Computed values

Crystal  Space group  Case  Functional  Remark  Result  experimental value
Cu₃CsS₂  P-3m1  -  GGA-PBE  -  calculated energy band gap 1.77 eV  -
cubic barium zirconate  Pm-3m  [001] axis strained by +2.25%, remaining dimensions unchanged  r²SCAN  doubtful  hole effective mass mh* harmonically averaged over directions 1.318 m0  -
PdPt₂Fe₆Mn  P4mm  -  GGA-PBEsol  -  net magnetic moment μ 1.66 μB per atom  -
ordered Ga₁.₅Al₀.₅O₃  R3  biaxial ε∥ = +1%, (0001) plane  HSE06@PBE  -  calculated energy band gap 4.48 eV  Ga1.5Al0.5O3 (alloy, monoclinic beta, C2/m): band gap 5.15 eV (film, XPS energy loss onset)
BN  Fmm2  +3% biaxial strain in the (010) plane  GW (G0W0 from PBE)  -  calculated energy band gap 4.70 eV  unstrained BN (phase not stated): band gap 6.4 eV (300 K, indirect)
ordered Hf₀.₅Zr₀.₅TaO₄  C222  -  GGA-PBE  -  density 7.635 g/cc; mean nearest-neighbour (NN) spacing 2.054 Å; cell parameter a 5.721 Å; lattice constant b 10.09 Å; c-axis lattice parameter 5.723 Å; ⟨d⟩ from the Ta site to its 6 NNs 2.054 Å  -
Ga3V3N8  P-6  +2% biaxial strain in the (0001) plane  PET-OMAD-S (machine-learned potential)  -  strain energy per atom 8.008 meV per atom; mean in-plane normal stress in the tension-positive convention 5.081 GPa  -
ordered Sn₀.₂Si₀.₈  R3m  biaxial ε∥ = +1.2%, (0001) plane  SevenNet-0 (machine-learned potential)  -  strain energy per atom 2.485 meV per atom; mean in-plane normal stress in the tension-positive convention 1.462 GPa  -
TaZr3N4  R-3m  -  PET-OMat-S (machine-learned potential)  -  lowest optical-branch frequency at the BZ center (negative for an imaginary mode) 96.56 cm^-1  -
NiCoFe₂B₂  Fmm2  biaxial ε∥ = +2.25%, (001) plane  PET-OMat-S (machine-learned potential)  -  V/N 9.1 Å³/atom  -
Pt₃NiGeSi₃  Pm  biaxial ε∥ = -2.4%, (010) plane  GGA-PBE  -  V/N 14.6 Å³/atom  -
PbCsBr₂Cl  P4/mmm  biaxial ε∥ = +1.6%, (100) plane  r²SCAN  -  V/N 41.3 Å³/atom  -